Crystal	Symmetry	System	Theory	Remark	Result	lab value
Au2Cl4Zn	#121	-	HSE	-	enthalpy of formation -0.52 eV/atom	-
CsS	#187	-	HSE	-	volume per atom 40.4 Å3/atom	CsS (Immm): volume 43.97 Å³/atom (diffraction)
O8V2Zn3	#2	at 5 GPa	r²SCAN	-	lattice parameter a 5.147 angstrom; b-axis length 5.144 angstrom; cell parameter along the c axis 6.601 angstrom; density 4.740 g cm⁻³; average nearest-neighbour interatomic distance 1.760 angstrom; shortest V–neighbor distance in the first coordination shell 1.669 angstrom	O8V2Zn3 (Cmce) at ambient pressure: density 5000 kg/m³
C2GeSi2	#166	-	TPSS	doubtful: it includes the strain energy of another functional's geometry	enthalpy of formation 0.83 eV/atom	-
YScSbAsO8	I-4m2	-	r²SCAN	-	enthalpy of formation -2.45 eV/atom	-
ordered Cd0.5Hg0.5S	#122	-	r²SCAN	-	volume per atom 25.7 Å3/atom	-
Cu2GeSiAs4	I-42m	-	r²SCAN	-	density of electronic states g(E) within roughly 0.2 eV on either side of the Fermi level 0.316 states/eV per atom	-
BaMoO8SrW	#82	-	HSE	-	density 5.514 g cm⁻³; average nearest-neighbour interatomic distance 1.921 angstrom; lattice parameter a 5.539 angstrom; cell parameter along the c axis 12.42 angstrom; average distance from Ba to its 8 nearest neighbors 2.736 angstrom; average distance from Sr to its 8 nearest neighbors 2.670 angstrom	-
Ga2GdIr2	#139	-	GGA-PBEsol	without LO-TO splitting	highest Γ-point phonon frequency 269 cm⁻¹	-
Ga2AlNP2	Imm2	at 2 GPa	HSE	-	calculated smallest direct gap 1.227 eV	-
RhSnZn	#216	-	GGA-PBEsol	-	volume per atom 18.4 Å3/atom	-
CoInSi	#11	(010) in-plane biaxial strain of +2%	GGA-PBEsol	without LO-TO splitting	highest Γ-point phonon frequency 404 cm⁻¹	-
Ti3VW2Rh3Ga3	Imm2	-	HSE	not the ground state	volume per atom 14.7 Å3/atom	-
BCK	#194	-	GGA-PBEsol	-	enthalpy of formation 0.21 eV/atom	-
AuPdSb	#216	-	GGA-PBEsol	-	volume per atom 20.8 Å3/atom	-
ScZnAlO4	R3m	+1.2% uniaxial strain along [0001]	MACE-MPA-0 (machine-learned potential)	-	E(ε) − E(0) 1.015 meV per atom; tension-positive uniaxial stress 2.447 GPa	-